Simulation summary

Within DFT-LDA, ordered Ti$_{2}$In$_{0.5}$Al$_{0.5}$O [P-6m2] (+1.6% biaxial strain in the (10-10) plane) is found to have a density of states within about 0.2 eV of the Fermi level of 0.691 states/eV per atom.
Sr$_{2}$MgReO$_{6}$ [Fm-3m] was studied in DFT (PBE), where its elastic constant C44 equals 78.30 GPa.
Within DFT (PBEsol), TaCrRu$_{2}$N$_{4}$ [P3m1] is found to have a density of 10.42 g/cm³, a mean distance to the nearest neighbour of 2.057 Å, a lattice constant a of 2.891 Å, a lattice constant c of 10.81 Å and a mean distance from the Ta site to its 6 nearest neighbours of 2.131 Å.
ordered Mg$_{0.375}$Cd$_{0.5}$Hg$_{0.125}$S [Pm] (on the lattice of Mg3Cd4HgSe8) was studied in DFT-LDA, where its mean distance to the nearest neighbour equals 2.572 Å and its mean distance from the S site to its 4 nearest neighbours equals 2.589 Å.
Within MACE-MPA-0 (machine-learned potential), BaPbHf$_{2}$O$_{6}$ [P4/mmm] (remark: without LO-TO splitting) is found to have a highest zone-center phonon frequency of 757 cm⁻¹.
Within DFT (PBE), In$_{2}$NSb [Cm] (-3.6% uniaxial strain along [100], other dimensions held) is found to have a density of states within about 0.2 eV of the Fermi level of 0.154 states/eV per atom, an energy relative to the unstrained cell of 10.96 meV/atom and a uniaxial stress, positive in tension of -3.986 GPa.
ordered KCd$_{0.5}$Zn$_{0.5}$P [P-6m2] was studied in r2SCAN0, where its calculated smallest direct gap equals 1.975 eV.
Within r2SCAN meta-GGA, Ge$_{2}$BiSbS$_{5}$ [Cm] (-1.5% uniaxial strain along [001]) is found to have a longest distance from Ge to its first shell of neighbours of 3.450 Å and a mean transverse strain of 0.380 %.
W3VSe8 [P3m1] was studied in DFT-LDA, where its net magnetic moment equals 0.03 μB per atom.
antiperovskite Fe$_{3}$PdN (+2.4% biaxial strain in the (001) plane) was studied in LAK, where its density of states within about 0.2 eV of the Fermi level equals 0.525 states/eV per atom, its spin polarisation near the Fermi level equals -88.11 % and its largest spin moment on one atom equals 3.102 μB.
Within DFT (PBEsol), AuCu3-type YSn$_{3}$ (on the lattice of YPb3) (remark: doubtful) is found to have a density of states within about 0.2 eV of the Fermi level of 0.533 states/eV per atom and a mean Fermi velocity of 6.591 10⁵ m/s.
A sheet of Sb2Se3 was studied in RPBE, where its ionization potential equals 5.12 eV.
Within EAM (force field), Fe$_{4}$Co$_{3}$Pt [Cmmm] (+2% uniaxial strain along [010]) is found to have an energy relative to the unstrained cell of 1.350 meV/atom and a uniaxial stress, positive in tension of 1.873 GPa.
Within WC, Hf$_{2}$CTa [Imm2] is found to have a calculated band gap of 0.00 eV.
Within r2SCAN+D3(BJ), LaCuTi$_{2}$O$_{6}$ [P4/mmm] is found to have a volume of 11.5 Å³ per atom.
NaAgO [F-43m] (+2% biaxial strain in the (001) plane) was studied in DFT (PBEsol), where its lowest optical phonon at the zone centre (negative if imaginary) equals 87.50 cm⁻¹.
Within DFT (PBEsol), NiAg [R-3m] (remark: doubtful) is found to have a density of states within about 0.2 eV of the Fermi level of 1.020 states/eV per atom.
SnWO$_{5}$ [I4mm] was studied in DFT (PBE), where its lattice constant a equals 5.327 Å, its lattice constant c equals 9.348 Å, its density equals 4.790 g/cm³, its mean distance to the nearest neighbour equals 1.865 Å, its shortest distance from O to its first shell of neighbours equals 1.797 Å and its longest distance from O to its first shell of neighbours equals 2.021 Å.
Within SevenNet-l3i5 (machine-learned potential), LaTaO4 [P-4m2] (remark: without LO-TO splitting) is found to have a highest zone-center phonon frequency of 631 cm⁻¹. Experimentally, LaTaO4 (P21/c) has a highest zone-centre phonon of 832 cm⁻¹ (polycrystal, 97.5% dense, infrared reflectivity fit).
Ti2Pt2GeSi [R3m] (+2% biaxial strain in the (11-20) plane) was studied in PET-MAD-S 1.6+D3(BJ) (machine-learned potential), where its volume equals 17.3 Å³ per atom.
ZrSn3S8 [P-3m1] was studied in rVV10, where its elastic constant C13 equals 14.84 GPa, its elastic constant C33 equals 35.08 GPa, its elastic constant C44 equals 9.75 GPa and its Poisson's ratio (Hill average) equals 0.256.
An atomically thin sheet of ordered InSe$_{0.5}$S$_{0.5}$ (+0.5% biaxial strain in its plane) was studied in DFT (PBE) (remark: doubtful), where its ionization potential equals 6.01 eV.
Within mBJ, ordered Ba$_{0.5}$Sr$_{0.5}$TiO$_{3}$ [Amm2] is found to have a mean electron effective mass of 0.90 electron masses.
Within PET-OMat-S (machine-learned potential), Co$_{2}$Ru$_{3}$Al$_{5}$ [Cmmm] is found to have a bulk modulus of 185 GPa.